DFT results

Q: What does PBE give for GeSi5C5Sn in P3m1, no. 156 (under biaxial strain of +1% in the (0001) plane, other dimensions fixed)?
A: The N(E) within ~0.4 eV of EF is 0.116 states/eV per atom, the strain energy Es is 2.588 meV per atom and the mean in-plane stress (negative in compression) is 3.167 GPa.

Task: estimate the r²SCAN result for KLuS2 in R-3m.
Answer: mh* (harmonic average over directions) 0.532 m_0

Task: estimate the LDA (VWN) result for MgLi in P4/mmm, no. 123.
Answer: N(E) within ~0.2 eV of EF 0.416 states/eV per atom

Task: estimate the LDA result for Cd8S3Se3Te2 in P4mm, no. 99 (remark: doubtful: it includes the strain energy of another functional's geometry).
Answer: E_f -0.40 eV atom⁻¹

Task: estimate the GLLB-SC result for AlGaSb2 in R3m, no. 160 (-4.5% uniaxial strain parallel to [11-20]) (remark: doubtful).
Answer: mh* (harmonic average over directions) 0.097 m_0

Q: What does PBE0 give for KRbBrI in P4/mmm, no. 123?
A: The calculated band-gap energy is 5.72 eV.

Experimentally, ScFeGe (P-62m) has an ordered moment of 0.53 μB (hexagonal Fe2P-type, single crystal, for Fe, 4 K, single-crystal neutron diffraction).
Task: estimate the PBEsol result for ScFeGe in P-62m.
Answer: N(E) within ~0.2 eV of EF 1.074 states/eV per atom, degree of spin polarisation around EF -52.09 % and maximum local spin moment 1.668 μB

Q: What does PBEsol give for Li3SiC2 in Imm2, no. 44 (remark: doubtful)?
A: The mh* (harmonic average over directions) is 1.035 m_0.

Q: What does PBE give for Mo3WSe8 in P-6m2, no. 187?
A: The calculated band-gap energy is 0.75 eV.

Q: What does PBEsol give for SiC in P63/mmc, no. 194 (remark: doubtful: it includes the strain energy of another functional's geometry)?
A: The energy relative to the P3m1 phase is 300.9 meV per atom.

Task: estimate the MACE-MPA-0+D3(BJ) (machine-learned potential) result for Al2TeSe in P3m1, no. 156.
Answer: GH 15.36 GPa, isotropic Young's modulus in the Voigt–Reuss–Hill (VRH) scheme 38.66 GPa, C11 67.47 GPa, C12 22.58 GPa, C13 13.26 GPa and C33 29.77 GPa

When unstrained HfO2 (P21/c) is measured, the volume is 11.53 Å³/atom (diffraction).
Task: estimate the PET-MAD-S 1.6 (machine-learned potential) result for t-HfO2 ((100)-plane biaxial strain: -3.6%).
Answer: cell volume per atom 10.6 Å3/atom

Q: What does mBJ give for BeZn2S2Se in P3m1 (remark: doubtful)?
A: The conduction-band effective mass is 0.28 m_0.

Task: estimate the rev-vdW-DF2 result for PtSSe in P63mc (remark: doubtful: it includes the strain energy of another functional's geometry).
Answer: energy per atom referenced to the P3m1-ordered phase with 25% unlike pairs 0.564 meV per atom

Task: estimate the WC+SOC result for rocksalt AgF in Fm-3m, no. 225.
Answer: density of states at the Fermi energy 0.260 states/eV per atom and mean Fermi speed 1.385 10⁵ m/s

Task: estimate the LDA result for PbSnS2 in P4/mmm.
Answer: bulk elastic modulus 65 GPa